Computed values

D019 Fe3Sn
functional: HSE12
net magnetization: 2.2 μB/atom
experiment: saturation moment per atom = 1.7 μB (single crystal, 2 K, SQUID magnetometry)

Mg3Y6Al2In (Immm), +4.5% shear deformation between [010] and [001]
functional: HSE06 hybrid DFT
N(E) within ~0.4 eV of EF: 0.471 states/eV per atom
strain-induced change in total energy: 10.32 meV/atom
shear stress: 2.886 GPa

wolframite-type InVO4 (P2/c), ε_biax = -1.5% in the (100) plane
functional: HSE12s
calculated direct gap Eg,dir: 3.435 eV

Sn2Ge2SeS2Te (Pm)
functional: DFT-LDA
electron effective mass: 0.48 mₑ

VWS2Te2 (P-6m2)
functional: DFT (PBEsol)
remark: doubtful: it includes the strain energy of another functional's geometry
formation energy: -0.5 eV/atom

TaRh7 (Fm-3m)
functional: WC
N(E) within ~0.2 eV of EF: 0.995 states/eV per atom

PdTe2 (P-3m1)
functional: r²SCAN+D3(BJ)
lowest optical-branch frequency at the BZ center (negative for an imaginary mode): 68.33 cm⁻¹

Co2STe (P-4m2)
functional: HSE06 hybrid DFT
calculated band gap Eg: 0.0 eV